Simulation summary

tetragonal Li3Au (No. 123) by PET-OMat-S (machine-learned potential) => volume per atom 19 Å³ per atom; vs expt.: Li3Au (Fm-3m): volume = 15.64 Å³/atom (diffraction)
monoclinic MgTiO3 (magnesium titanate) (No. 12) by r²SCAN => heat of formation -3.2 eV/atom; vs expt.: MgTiO3 (geikielite, rhombohedral, R-3): formation enthalpy = -1573 kJ/mol (298 K)
trigonal CrLiTe2 (No. 164) by PBEsol => volume per atom 22 Å³ per atom
hexagonal VCrAs2Cl2 (No. 187), +1% uniaxial strain along [11-20], other dimensions held by LDA (remark: doubtful) => electronic DOS in a window of about ±0.4 eV centered on the Fermi energy 0.597 states/eV per atom, maximum local spin moment 0.755 μ_B
rhombohedral Sn3Si7 (No. 160) by PW91 (remark: doubtful) => electronic DOS in a window of about ±0.2 eV centered on the Fermi energy 0.060 states/eV per atom
rhombohedral FeScBi2O6 (No. 146), +1% biaxial strain in the (11-20) plane by PBEsol => magnetic moment 0.5 Bohr magnetons per atom
orthorhombic AuIn2Sb3 (No. 44) by r²SCAN => bulk modulus B0 47 GPa
GdPtHgMg (F-43m), at 4.5 GPa by PBE => a-axis length 6.885 angstrom, D_calc 11.75 g/cm^3, mean nearest-neighbour (NN) spacing 2.981 angstrom, shortest Gd–X distance (X in the first shell) 2.981 angstrom, longest Gd bond length in the first coordination shell 2.981 angstrom, change in cell volume -4.840 %
NbW3S7Se (Pm), +0.75% uniaxial strain along [010] by PBE+D3(BJ) => volume per atom 18 Å³ per atom
InSc3O6 (R3) by optB88-vdW => conduction-band effective mass 0.61 mₑ
orthorhombic FeOF (iron oxyfluoride) (No. 31), -3.6% biaxial strain in the (001) plane, other dimensions held by PBEsol+U => maximum local spin moment 4.200 μ_B; vs expt.: unstrained FeOF (P42/mnm): ordered moment = 4.8 μB (for Fe, 4.2 K)
trigonal TaHf2Se6 (No. 164) by LDA (VWN) => electronic DOS in a window of about ±0.2 eV centered on the Fermi energy 0.309 states/eV per atom
trigonal GaInSb2 (No. 156) by PBEsol => a-axis length 4.453 angstrom, c 7.354 angstrom, D_calc 5.629 g/cm^3, mean nearest-neighbour (NN) spacing 2.698 angstrom, shortest Sb–X distance (X in the first shell) 2.658 angstrom, longest Sb bond length in the first coordination shell 2.822 angstrom
pyrite-type zinc disulfide by HSE06@PBE => theoretical energy band gap 2.5 eV; vs expt.: band gap = 2.7 eV
rhombohedral CrCdSe2 (No. 160), -1% uniaxial strain along [11-20] by PBEsol => average lateral strain 0.419 %
tetragonal Ru2VTa (No. 123), -1.5% biaxial strain in the (001) plane by PBEsol => electronic DOS in a window of about ±0.2 eV centered on the Fermi energy 0.868 states/eV per atom, mean Fermi velocity ⟨vF⟩ 3.907 10⁵ m/s, average in-plane normal stress (+ tensile, − compressive) -5.270 GPa
trigonal Pt3SSe5 (No. 156), +3% biaxial strain in the (0001) plane by PBE+D3(BJ) => electronic DOS in a window of about ±0.2 eV centered on the Fermi energy 0.225 states/eV per atom, energy difference ΔE with respect to the unstrained lattice 19.76 meV atom⁻¹, average in-plane normal stress (+ tensile, − compressive) 5.566 GPa
Ag3Cu3N2 (P-4m2), +0.75% uniaxial strain along [110] by PET-OMat-S (machine-learned potential) => energy difference ΔE with respect to the unstrained lattice 0.123 meV atom⁻¹, uniaxial normal stress (compression negative) 0.308 GPa
full-Heusler AlFe2V by WC (remark: without LO-TO splitting) => top zone-centre optical mode 397 cm^-1
monoclinic GeSiN2O (No. 9), at 4 GPa by PBE => volume per atom 13 Å³ per atom
MnP-type WP (Pnma) by RPBE => electronic DOS in a window of about ±0.2 eV centered on the Fermi energy 0.414 states/eV per atom
orthorhombic SnSiO4 (No. 65), +1.2% biaxial strain in the (010) plane by PBEsol => energy difference ΔE with respect to the unstrained lattice 6.021 meV atom⁻¹, average in-plane normal stress (+ tensile, − compressive) 8.186 GPa
GaInO3 (R3c) by LDA (remark: doubtful: it includes the strain energy of another functional's geometry) => heat of formation -2.0 eV/atom
rhombohedral CrAuS2 (No. 160) by MACE-MPA-0 (machine-learned potential) => volume per atom 19 Å³ per atom; vs expt.: volume = 18.78 Å³/atom (diffraction)